formula & space group & case & method & remark & result & experimental value \\
\hline
double perovskite Ba2CoReO6 & - & - & DFT-r2SCAN & not the ground state & lattice constant a 8.070 Å & a = 8.078 Å \\
Ta$_{5}$Ru & P4/mmm & (110) surface plane, 11.3 Å film & rev-vdW-DF2 & - & electron work function 4.89 eV & - \\
NbNi$_{2}$ & P6$_{3}$/mmc & (10$\bar{1}$0) surface plane, 8.2 Å film & DFT-HSE06 & - & density of electronic states g(E) within roughly 0.2 eV on either side of the Fermi level 0.765 states/eV per atom & - \\
CsC$_{2}$N$_{5}$ & C2/c & (001) surface plane, 12.0 Å film & DFT (LDA) & - & electron affinity 2.41 eV & - \\
RbMgAgTe2 & - & (100) film, about 9 Å thick, with S for the outermost Te & GAM & - & calculated minimum direct energy gap 0.965 eV & - \\
HfCoAl$_{5}$ & P4/mmm & neutral missing Co atom (v$_{Co}$), 28-atom cell & DFT-PBEsol & - & density of electronic states g(E) within roughly 0.4 eV on either side of the Fermi level 0.376 states/eV per atom & - \\
Sr$_{2}$MnGe$_{2}$O$_{7}$ melilite & - & neutral missing O atom (v$_{O}$) (site 1 of 3), 48-atom cell & DFT-PBEsol & - & total magnetic moment per cell 20 μB; maximum atom-resolved spin moment 4.051 μB & - \\
Hf$_{2}$Pt$_{2}$InSb & Fdd2 & neutral Li interstitial (Li$_{i}$), 24-atom cell, from the pure elements & MACE-MPA-0 (machine-learned potential) & - & defect formation enthalpy ΔH$_{f}$ -0.31 eV & - \\
Rh$_{2}$ZnIn$_{2}$ & P4/mbm & - & DFT-PBEsol & - & density of electronic states g(E) within roughly 0.2 eV on either side of the Fermi level 0.413 states/eV per atom; Voigt–Reuss–Hill shear modulus 48.93 GPa; polycrystalline Young's modulus (Hill) 131.9 GPa; elastic constant C$_{11}$ 184.6 GPa; elastic constant C$_{12}$ 136.1 GPa; elastic constant C$_{13}$ 116.2 GPa & - \\
Cd2HgSSe2 & P3m1 & (11-20) surface, 4.3 Å film & DFT-HSE06 & - & IP 6.19 eV & - \\
Nb$_{7}$Rh$_{6}$ & R$\bar{3}$m & (10$\bar{1}$1) surface plane, 13.3 Å film & DFT-PBEsol & - & surface energy 2.76 J m⁻² & - \\
SrRu$_{2}$P$_{2}$ & I4/mmm & Pd on the Ru site (Pd$_{Ru}$), 1 in 10 & DFT-HSE06 & - & density of electronic states g(E) within roughly 0.4 eV on either side of the Fermi level 0.234 states/eV per atom & - \\
Nb$_{2}$Co$_{3}$Ag & Ama2 & - & PET-OMat-S (machine-learned potential) & - & formation energy per atom 0.13 eV atom⁻¹ & - \\
TiNb$_{3}$Si$_{2}$ & Fmm2 & - & PET-OMat-S (machine-learned potential) & - & volume 16.3 Å3/atom & - \\
Ca4Pt3 & R-3m & neutral Pt vacancy (site 2 of 2), 28-atom cell, Pt-rich & N12 & doubtful: it includes the strain energy of another functional's geometry & defect formation enthalpy ΔH$_{f}$ 1.79 eV & - \\
LaRh2Zn3 & P6/mmm & neutral Rh-on-Zn antisite, 36-atom cell, from the pure elements & MACE-MPA-0 (machine-learned potential) & - & defect formation enthalpy ΔH$_{f}$ 0.26 eV & - \\
BaCo$_{2}$S$_{3}$ & Cmcm & Se on the S site (Se$_{S}$) (4-fold site), 1 in 12 & r2SCAN+rVV10 & doubtful: it includes the strain energy of another functional's geometry & energy of substitution 0.52 eV & - \\
Ca$_{4}$IrO$_{6}$ & R$\bar{3}$c & Al on the Ir site (Al$_{Ir}$), 1 in 4 & vdW-DF-C09 & - & total magnetic moment per cell 4 μB; maximum atom-resolved spin moment 0.746 μB & - \\
Zr$_{2}$Pt$_{2}$Te$_{2}$SSe$_{5}$ & Pm & - & rev-vdW-DF2 & - & formation energy per atom -0.81 eV atom⁻¹ & - \\
Zn$_{2}$SiO$_{4}$-I & - & - & WC & - & effective mass of electrons 0.36 mₑ & - \\
Sc$_{2}$HfIr$_{9}$ & P4/mmm & neutral antisite Ir on the Sc sublattice (Ir$_{Sc}$), 24-atom cell, from the pure elements & MACE-MPA-0 (machine-learned potential) & - & defect formation enthalpy ΔH$_{f}$ 2.49 eV & - \\
Mg$_{5}$Ag$_{6}$Al & C2/m & Ga on the Mg site (Ga$_{Mg}$) (site 3 of 3), 1 in 10 & DFT-HSE06 & - & density of electronic states g(E) within roughly 0.4 eV on either side of the Fermi level 0.232 states/eV per atom & - \\
Sn$_{3}$GeS$_{3}$Se$_{5}$ & P3m1 & neutral missing Se atom (v$_{Se}$) (site 3 of 5), 48-atom cell & DFT-r2SCAN & doubtful & total magnetic moment per cell 0.125 μB; maximum atom-resolved spin moment 0.020 μB & - \\
KAuBr$_{3}$ & - & (100)-oriented slab, about 11 Å thick (on the ordered crystal's own axes), with Cl for the outermost Br & DFT-r2SCAN & - & electron affinity 5.06 eV & - \\
Ag$_{2}$TcBr$_{6}$ & R$\bar{3}$ & ultrathin sheet, 1 layer & DFT-r2SCAN & doubtful: it includes the strain energy of another functional's geometry & formation energy per atom -0.51 eV atom⁻¹ & - \\
CaZnAsCl & R$\bar{3}$m & ultrathin sheet, 1 layer & rVV10 & - & electron affinity 4.19 eV & - \\
Nb$_{4}$V$_{2}$CN$_{5}$ & P3m1 & P on the N site (P$_{N}$) (site 4 of 5), 1 in 20 & r2SCAN+SOC & - & density of electronic states g(E) within roughly 0.4 eV on either side of the Fermi level 0.358 states/eV per atom & - \\
MoRuNi & P2$_{1}$/m & (010) surface plane, 8.4 Å film & DFT-PBEsol & - & surface energy 2.78 J m⁻² & - \\
Co$_{2}$Pt & I4/mmm & (110) surface plane, 9.3 Å film & DFT-r2SCAN & - & surface energy 2.21 J m⁻² & - \\
LaZnAs$_{2}$ & P4/nmm & - & DFT-r2SCAN & - & volume 22.3 Å3/atom & - \\
VTaO4 & I-4m2 & neutral V vacancy, 30-atom cell & DFT-r2SCAN & - & density of electronic states g(E) within roughly 0.4 eV on either side of the Fermi level 0.107 states/eV per atom; spin polarisation of the electronic states near the Fermi level 99.60 %; total magnetic moment per cell 5 μB; maximum atom-resolved spin moment 1.064 μB & - \\
HfPd9Zn2 & P4/mmm & In substituting for Zn, 1 in 4 & DFT (LDA) & - & density of electronic states g(E) within roughly 0.4 eV on either side of the Fermi level 0.771 states/eV per atom & - \\